At the r2SCAN level, Ti3SiC2 (P63/mmc) shows a formation energy of -0.96 eV/atom.
At the optB86b-vdW on r²SCAN geometries level, OsAl (Pm3̄m) shows a formation energy of -0.37 eV/atom. As measured, it has a formation enthalpy of -77 kJ/mol (powder, direct synthesis calorimetry).